DFT (r2SCAN) run on HfNi₃Si₄ (Pm) finished: average volume per atom = 14 Å^3/atom
DFT (r2SCAN) run on Ti2Mo5 (C2/m) finished: average volume per atom = 16 Å^3/atom
SevenNet-0 (machine-learned potential) run on VPd₃ (P6₃/mmc), +1.5% biaxial strain in the (0001) plane finished: average volume per atom = 15 Å^3/atom; vs measured: unstrained VPd3 (I4/mmm): volume = 14.34 Å³/atom (diffraction)
DFT (r2SCAN) run on AgIn₃As₂Te₂ (P-4m2) finished: average volume per atom = 31 Å^3/atom
DFT-PBEsol run on Ti₂RuNiSb₂ (I-42d) finished: average volume per atom = 18 Å^3/atom
DFT-PBEsol run on NpSi2 (C2/c), +3% biaxial strain in the (001) plane finished: average volume per atom = 18 Å^3/atom
DFT-PBEsol run on LaFe₂Zn₂C (P4/mmm) finished: average volume per atom = 14 Å^3/atom
DFT (r2SCAN) run on Pb₃Si₆C (Imm2) finished: average volume per atom = 23 Å^3/atom